First-principles data

Formula	Space group	System	Functional	Remark	Result	experiment
In4AsSb3	I-42m	-	LAK	-	atomic volume 35.5 A^3/atom	-
MgSnSb2O8	C2/m	-	MACE-MPA-0+D3(BJ) (machine-learned potential)	-	E_form -1.72 eV per atom	-
RuCu2Al4	Cmmm	-	HSEsol	doubtful: the k-mesh, or the interpolation on it, may be too coarse	G_Hill 92.65 GPa; VRH Young's modulus 229.2 GPa	-
InSeBr	P3m1	-	optB88-vdW	doubtful	hole conductivity effective mass (directional harmonic mean) 0.505 mₑ	-
NiOF3	C2/m	-	PBEsol+DMFT	-	largest lasting magnetic moment of any d shell in the paramagnetic regime 1.864 μ_B; max. d-shell μ_inst 1.898 μ_B	-
Ag2Al	Cmcm	-	DFT-HSE06	-	atomic volume 16.7 A^3/atom	-
Al3InP3Sb	Pmm2	-	DFT (LDA)	-	E_form -0.36 eV per atom	-
BaAl4	I4/mmm	-0.75% biaxial strain in the (001) plane	SCAN	-	density of states N(E) averaged over approximately EF ± 0.2 eV 0.243 states/eV per atom; strain energy 0.956 meV per atom; average of the two in-plane principal stresses (tension taken as positive) -0.816 GPa	-
pseudobrookite-type TiSc2O5	-	biaxial ε∥ = +2.4%, (001) plane	DFT-r2SCAN	-	unit-cell parameter a 3.978 Å; length of lattice vector b 10.53 Å; c-axis lattice parameter 9.932 Å; density ρ 3.477 g/cm³; average nearest-neighbor distance ⟨dNN⟩ 2.004 Å; minimum first-shell distance around Sc 2.091 Å	-
Ga2CuPt4La	C2/m	biaxial ε∥ = +1.5%, (001) plane	DFT-PBEsol	doubtful: it relaxed to a cell whose proportions differ from the given one's by over 8%	density of states N(E) averaged over approximately EF ± 0.2 eV 0.453 states/eV per atom; strain energy 6.322 meV per atom; average of the two in-plane principal stresses (tension taken as positive) 4.045 GPa	-
Ni3AgCu2	P3m1	-	MACE-MPA-0 (machine-learned potential)	-	atomic volume 12.5 A^3/atom	-
MgGeN2	R-3m	-	DFT-HSE06	-	unit-cell parameter a 2.950 Å; c-axis lattice parameter 14.86 Å; density ρ 5.560 g/cm³; average nearest-neighbor distance ⟨dNN⟩ 2.067 Å; minimum first-shell distance around Ge 2.026 Å; distance from germanium to the furthest atom in its first coordination sphere 2.026 Å	MgGeN2 (Pna21): density = 4.41 g/cm³ (X-ray density, X-ray powder diffraction)
TaLaO4	Pbca	-	DFT-PBEsol	-	unit-cell parameter a 7.494 Å; length of lattice vector b 7.931 Å; c-axis lattice parameter 11.01 Å; density ρ 7.795 g/cm³; average nearest-neighbor distance ⟨dNN⟩ 2.033 Å; minimum distance from Ta to any other atom 1.944 Å	a = 7.464, b = 7.829, c = 11.218 Å (diffraction, on the paper's own axes)
NbTiSi4	C2/m	biaxial ε∥ = -1.5%, (001) plane	DFT-PBEsol	-	density of states N(E) averaged over approximately EF ± 0.4 eV 0.413 states/eV per atom; strain energy 5.526 meV per atom; average of the two in-plane principal stresses (tension taken as positive) -3.948 GPa	-
Sn2HfS6	-	sheet	DFT-r2SCAN	-	hole conductivity effective mass (directional harmonic mean) 0.398 mₑ	-
Ga2S2Se	R-3m	fixed Sc2S2Se cell	HSE06+D3(BJ)	-	calculated direct gap Eg,dir 0.987 eV	-